DFT results

1. rock-salt zirconium monocarbide: WC mean atomic volume 13 Å^3/atom; vs experiment: volume 12.98 Å³/atom (298 K, diffraction)
2. cubic lanthanum manganite (LaMnO3) (space group Pm-3m), 12 GPa: CHGNet 0.3.0 (machine-learned potential) mean atomic volume 12 Å^3/atom; vs experiment: LaMnO3 (Pnma) at ambient pressure: volume 12.24 Å³/atom (298 K, diffraction)